monoclinic thallium(I) tellurite (P2_1/c, #14) by r²SCAN+rVV10 => computed energy band gap 2.1 eV
orthorhombic Cu2 Li5 Nd1 (Cmcm, #63) by r2SCAN => average volume per atom 19 Å³/atom
orthorhombic Ga1 Ni2 Tb1 (Pmma, #51) by PBE => density ρ 8.72 g cm⁻³, energy above the lowest-energy combination of other phases 5 meV/atom, density of states at the Fermi level 0.49 per eV per atom
AuCl (I41/amd) by HSE06 => computed smallest direct band-gap energy E_g,dir 2.14 eV
RhTeCl (P63/mmc) by r²SCAN+rVV10 => magnetization M 0.0 μ_B/atom
monoclinic copper(II) niobate (P2_1/c, #14) by r2SCAN => average volume per atom 11 Å³/atom [experiment: CuNb2O6 (Pbcn): volume 11.26 Å³/atom (diffraction)]
monoclinic Fe1 Ir2 Na1 O8 (P2/c, #13) by r²SCAN+U => average volume per atom 12 Å³/atom
rhombohedral Cl1 Li3 S1 (R3c, #161) by r2SCAN => average volume per atom 18 Å³/atom
cubic F6 Na1 Rb2 Sb1 (Fm-3m, #225) by HSE06 => computed energy band gap 5.4 eV
orthorhombic Cd1 Na1 O2 Rb1 (Pnma, #62) by HSE06 => computed energy band gap 2.6 eV
hexagonal Cu1 Mg1 P1 (P6_3/mmc, #194) by r2SCAN => enthalpy of formation -0.5 eV atom⁻¹
Rb2PbMgCl6 (Fm-3m) by r²SCAN+rVV10 => density ρ 3.47 g cm⁻³, energy above the lowest-energy combination of other phases 45 meV/atom, energy of cohesion 3.46 eV atom⁻¹